Computed values

Compound	Symmetry	Case	experiment	Functional	Remark	Result
ZnO	P42/mnm	(100) surface, 11.0 Å film	-	DFT (PBE)	doubtful: it includes the strain energy of another functional's geometry	surface energy γ 0.61 J m-2
TaNbSe2Te2	-	sheet	-	PBE+rVV10L	-	DOS near EF (about ±0.4 eV) 0.708 states/eV per atom
Ti2HfCN2	I4/mmm	Pb_Ti defect, 1 out of 10	-	DFT (PBE)	-	unit-cell edge length a 3.177 Å; lattice constant c 13.24 Å; ⟨d⟩ from the doped site to its 6 NNs 2.413 Å; relative change in volume per atom 4.421 %
MgFe2O3	-	(001) film, about 13 Å thick, with Ni for the outermost Fe	-	DFT (PBEsol)	-	largest single-site spin moment (m_max) 3.618 Bohr magnetons
La2Ni2I(11-20) surface	P-6m2	4.1 Å slab	-	DFT (LDA)	-	vacuum work function 3.26 eV
magnesium metavanadate	C2/m	v_O (q = 0) defect (5-fold site), supercell size: 27 atoms, reference: pure elements	-	DFT (PBEsol)	doubtful: it includes the strain energy of another functional's geometry	E_form 4.74 eV
Ag3Sb	Pmm2	Zn_Ag defect (site 3 of 3), 8.33% Zn doping	-	DFT (r2SCAN)	-	unit-cell edge length a 3.282 Å; lattice parameter b 4.588 Å; lattice constant c 5.229 Å; ⟨d⟩ from the doped site to its 12 NNs 3.004 Å; relative change in volume per atom -0.024 %
stannic sulfide(110) surface	I-42d	13.0 Å slab	SnS2 (P-3m1): ionisation energy 6.44 eV (single crystal, 300 K, slight surface contamination, possible band bending, XPS)	DFT (PBE)	-	ionization potential 6.57 eV
Au3AgIn	P3m1	V_Au (q = 0) defect (next to 3 Ag, 6 Au and 2 In), 30-atom simulation cell	-	DFT (PBEsol)	doubtful	DOS near EF (about ±0.4 eV) 0.297 states/eV per atom
Co2NiSi6(100) surface	I4/mmm	5.6 Å slab	-	r²SCAN+rVV10	-	DOS near EF (about ±0.2 eV) 0.401 states/eV per atom
Mn3Ir(10-10) surface	P63/mmc	4.5 Å slab	-	DFT (PBEsol)	doubtful	vacuum work function 5.08 eV
WMoO6	P4cc	Ta_W defect, 1 out of 4	-	DFT (PBE)	doubtful	net spin magnetization integrated over the cell 0.347 Bohr magnetons; largest single-site spin moment (m_max) 0.062 Bohr magnetons
alpha-copper(II) metavanadate(100) surface	-	10.0 Å slab	-	DFT (LDA)	doubtful	largest single-site spin moment (m_max) 0.228 Bohr magnetons
BiSbSeS2	-	sheet	-	hybrid DFT (HSE06)	doubtful: it includes the strain energy of another functional's geometry	ΔE_mix vs. isostructural 2D BiSbS3 and 2D BiSbSe3 5.144 meV atom⁻¹
Si5C7	Cm	-	-	DFT (PBEsol)	-	enthalpy of formation 0.40 eV/atom
B4N3P	Cm	O_N defect (site 2 of 3), 1 out of 12	-	DFT (PBE)	-	net spin magnetization integrated over the cell 1 Bohr magnetons; largest single-site spin moment (m_max) 0.330 Bohr magnetons
Hf5ZrN6	P-62m	-	-	PET-MAD-S 1.6 (machine-learned potential)	-	VRH shear modulus G 177.1 GPa; Hill Young's modulus EH 416.9 GPa; c11 456.3 GPa; c12 76.01 GPa; c13 90.44 GPa; c33 512.4 GPa
ScBN2	C2/m	-	-	DFT (PBE)	-	cell volume per atom 9.4 Å³ per atom
In2SeS	-	As_Se defect in a sheet, 1 out of 8	-	DFT (r2SCAN)	-	electron affinity 5.65 eV
WVO4(100) surface	Cmmm	9.9 Å slab	-	DFT (r2SCAN)	not the ground state	magnetic moment per atom 0.29 μB/atom
Na4MgZnSi2O8	P1	-	-	mBJ	-	average electron effective mass 0.56 m₀
H-lanthanum orthoborate(010) surface	P21/m	5.1 Å slab	-	DFT (PBE)	-	electron affinity 3.03 eV
TiSiC2	R3m	Sb_Si defect, 1 out of 7	-	HSE03	doubtful	net spin magnetization integrated over the cell 0.500 Bohr magnetons; largest single-site spin moment (m_max) 0.049 Bohr magnetons
Pt6InSb	P4/mmm	neutral Sb vacancy, 32-atom cell, from the pure elements	-	DFT (PBE)	-	E_form 1.66 eV
rock-salt TiN	Fm-3m	(001) surface, 6.4 Å film	-	DFT (PBEsol)	-	DOS near EF (about ±0.2 eV) 0.411 states/eV per atom
Rb2OsBr6	Fm-3m	(111) surface, 17.9 Å film	-	DFT (PBEsol)	-	average nearest-neighbor distance 2.725 Å; film thickness (nucleus to nucleus) 14.80 Å; minimum distance between any two atoms 2.475 Å
nickel(111) surface	Fm-3m	4.0 Å slab	-	PW91	-	DOS near EF (about ±0.2 eV) 1.998 states/eV per atom; spin polarization near EF -81.72 %; largest single-site spin moment (m_max) 0.706 Bohr magnetons
Na2PdC2(11-20) surface	P-3m1	6.7 Å slab	bulk Na2PdC2 (P-3m1): smallest direct gap 2.09 eV (powder, diffuse reflectance)	HSE06@PBE	-	calculated smallest direct gap 1.581 eV
Al6Sb5As	Pm	-	-	hybrid DFT (HSE06)	-	calculated widest gap in the density of states around EF 1.418 eV; calculated energy separation between the highest filled and lowest empty states 1.418 eV
Ti2Pt2SiGe	P-4m2	-	-	vdW-DF-cx	doubtful: it includes the strain energy of another functional's geometry	excess enthalpy over a mechanical mixture of F-43m TiPtGe and F-43m TiPtSi -1.484 meV atom⁻¹
ZrNiSi2(100) surface	Pmn21	5.8 Å slab	-	DFT (LDA)	-	vacuum work function 4.40 eV
WMoTe4	Pmma	-	-	DFT (PBEsol)	doubtful	average electron effective mass 0.47 m₀